Simulation summary

- Ca₃Fe₇O₂₄Si₆ (C2): HSE06, on the structure from r2SCAN+U electronic permittivity 3.68
- ScRhSe (F-43m): r2SCAN, with independent particles film's extinction coefficient k at 365 nm 1.61, film's refractive index n at 365 nm 3.39
- MgZnBe4N4 (P-3m1): r²SCAN volume 7.6 Å³/atom
- cuprite (Cu₂O): r2SCAN's bands fitted to HSE06's (with spin-orbit coupling) band gap of the bands used, in HSE06 with spin-orbit coupling, negative for an overlap 1.92 eV
- F₅GaHg (C2/c): DD-r2SCANH with spin-orbit coupling calculated band gap 6.88 eV
- Pb2ZrTiO6 (R3m): HSE electronic permittivity 5.64, lowest optical vibration at Γ 40 cm⁻¹, highest vibration at Γ, with the longitudinal shift 815 cm⁻¹; vs lab value: PbZr0.5Ti0.5O3 (perovskite, P4mm): electronic permittivity = 5.64 (film, spectroscopic ellipsometry)
- (112) CaHgMg₄Si surface (P4/mmm): r²SCAN surface energy 0.51 J/m2
- B₂TaTi (Pmc2₁), gap: HSE06: PBEsol, with independent particles thickness for an optical density of 3 at 193 nm 47 nm, film's refractive index n at 193 nm 2.09, film's extinction coefficient k at 193 nm 2.22
- (0001) Cu₃KS₂ surface (P3̄m1): r2SCAN+rVV10 ionization energy 3.29 eV
- pyrite-type MgSe₂ (Pa3̄): r²SCAN strength of the strongest infrared line 390 km/mol per formula unit, strength per volume of all the infrared lines 11.94 km/mol per Å³, share of the strongest infrared line in the strength of all 48 %, highest vibration at Γ, without the longitudinal shift 273 cm⁻¹
- (100) F₂OS surface (P2₁/c): r2SCAN+rVV10 surface energy 0.15 J/m2
- Cr₃Cu₆Mo₄O₂₄Rh (C2/c): r²SCAN volume 10.4 Å³/atom
- B₃CDy₁₂Pb₄ (Im3̄m): r²SCAN density 9.45 g/cm³, energy above competing phases 24 meV/atom, states at Fermi level 0.26 per eV per atom
- LiLuTe₄Zn₂ (R3m): r2SCAN+rVV10 net moment 0.00 μB/atom
- NiPdRh2O6 (R3): r2SCAN+U largest atomic moment 1.64 μB, magnetisation 0.00 T, lead of parallel spins over the best other order -2 meV per magnetic atom
- BCl₃Mo₈S₁₆ (R32): r2SCAN+rVV10 density 4.17 g/cm³, energy above competing phases 12 meV/atom, cohesive energy 4.84 eV/atom
- Cd₂Ga₂Ni₃Pd (P4/mmm): GGA-PBEsol bulk modulus 149 GPa
- ordered Ta₁.₅Nb₀.₅O₃ (P1̄), temperature: 300, grain: 50: r²SCAN lattice thermal conductivity along c at 300 K by the Boltzmann equation in r2SCAN 13.89 W/(m K), share of the lattice thermal conductivity in r2SCAN at 300 K that is left in grains of 50 nm 33 %
- bixbyite In₂O₃: r2SCAN+rVV10 volume 13.0 Å³/atom; vs lab value: volume = 12.94 Å³/atom (diffraction)
- SeTe₅ (P2/c): r²SCAN volume 37.5 Å³/atom
- GeS (Cmcm): HSE calculated least direct gap 1.15 eV, calculated band gap with spin-orbit coupling 0.90 eV; vs lab value: GeS (Pnma): smallest direct gap = 1.59 eV (single crystal, 295 K, photoreflectance); GeS (phase not stated): band gap = 1.65 eV (indirect, bulk)
- NbO₄Y (P2/c): r2SCAN+rVV10 shear modulus 71 GPa, Young's modulus 188 GPa
- Hf3CN (R3m): r²SCAN volume 14.3 Å³/atom
- (114) GeLi surface (I4₁/amd): r²SCAN work function 3.81 eV
- ordered Hf₀.₅Ti₀.₅N (R3̄m): r2SCAN, harmonic top of the phonon spectrum by r2SCAN 562 cm⁻¹, lowest phonon among the waves that double the cell (negative if imaginary) by r2SCAN 93 cm⁻¹, ratio of the lowest phonon gap's upper edge to its lower (1 if there is no gap) by r2SCAN 1.7, harmonic heat capacity per volume at 298 K by r2SCAN 3.01 MJ/(m³·K)
- CdI2-type HfSe₂: vdW-DF-cx energy of formation -1.33 eV/atom
- CrSi2-type Ge₂Nb: r²SCAN bulk modulus 155 GPa
- MoNi₄O₅ (I4/m): r2SCAN+U energy of formation -1.11 eV/atom
- (102) O₂PbTh₂ surface (I4/mmm): r²SCAN work function 2.92 eV
- (100) Suzuki phase Br₈Li₆Mg surface: r²SCAN surface energy 0.17 J/m2
- AuAlTe2 (Ibam), temperature: 900, bands: hse06, carriers: electrons, doping: 19: r2SCAN's bands fitted to HSE06's (with spin-orbit coupling) band gap of the bands used, in HSE06 with spin-orbit coupling 1.36 eV
- C₂Mo₂Ti (R3̄m): r²SCAN net moment 0.00 μB/atom